1. Ti2Ni (I4/mmm), +1.2% biaxial strain in the (001) plane: rMS-RPBEl cell volume per atom 14.7 A^3/atom; vs experiment: unstrained Ti2Ni (Fd-3m): volume 14.94 Å³/atom (diffraction)
2. Ga2AlBSb4 (P3m1, trigonal): PET-OMat-S (machine-learned potential) cell volume per atom 27.1 A^3/atom
3. NbIrSn (F-43m): optB88-vdW cell volume per atom 20.3 A^3/atom
4. CaLa2Zn (P4/mmm, tetragonal), -1.6% biaxial strain parallel to (100): MS-PBEl cell volume per atom 33.2 A^3/atom